Computed values

At the MACE-MPA-0 (machine-learned potential) level, RbKP6 (space group I422) shows a V/N of 31.2 Å3/atom.

At the DFT (PBEsol) level, Ni₆CuGe (space group P6̄m2, hexagonal) shows an a-axis lattice constant of 4.968 Å, a unit-cell edge length c of 4.038 Å, a crystallographic density D_x of 9.397 g cm⁻³, an average nearest-neighbor distance ⟨d_NN⟩ of 2.464 Å, a smallest first-neighbour distance of germanium of 2.484 Å and a d_max from Ge to its first coordination shell of 2.489 Å.

According to DFT-LDA, Cr₅B₃ (space group I4/mcm, tetragonal) (+0.75% biaxial strain in the (001) plane) has an electronic DOS in a window of about ±0.4 eV centered on the Fermi energy of 0.826 states/eV per atom.

According to PET-OMat-S (machine-learned potential), WRu3CoSi5 (space group P4mm) has a V/N of 12.6 Å3/atom.

At the DFT (PBEsol) level, Mg2CdZnS4 (space group P3m1) shows a bulk modulus B_0 of 63 GPa.

At the DFT-LDA level, MgHgS₂ (space group P3m1, trigonal) (at 2 GPa) shows a theoretical band-gap energy of 0.74 eV.

According to r2SCAN meta-GGA, Pb2ZrTiO6 (space group P4mm) has a theoretical band-gap energy of 2.04 eV.

According to r2SCAN meta-GGA, SrLi2Pd (space group Cmcm) has an electronic DOS in a window of about ±0.2 eV centered on the Fermi energy of 0.350 states/eV per atom.

In the lab, C42H28 (P-1) shows an optical gap of 2.4 eV (lowest singlet exciton). According to r2SCANh, triclinic rubrene (C₄₂H₂₈) has a theoretical lowest direct bandgap of 1.923 eV.

According to SevenNet-0 (machine-learned potential), Ir₇Sn (space group Fm3̄m, cubic) has a lowest optical phonon frequency at Γ (imaginary shown as negative) of 48.85 cm-1.

According to HSE06 hybrid DFT, Na₂MgHgF₆ (space group R3, rhombohedral) (R3 order with 50% unlike pairs) has a V/N of 13.4 Å3/atom.

According to MACE-MPA-0 (machine-learned potential), NbO₂ (space group I4₁/amd, tetragonal) has a relative energy vs. the I41/a polymorph of 9.40 meV per atom.